First-principles data

calciotantite (CaTa4O11) by HSE → computed band-gap energy 5.14 eV [measured: band gap 4.5 eV (optical transmission)]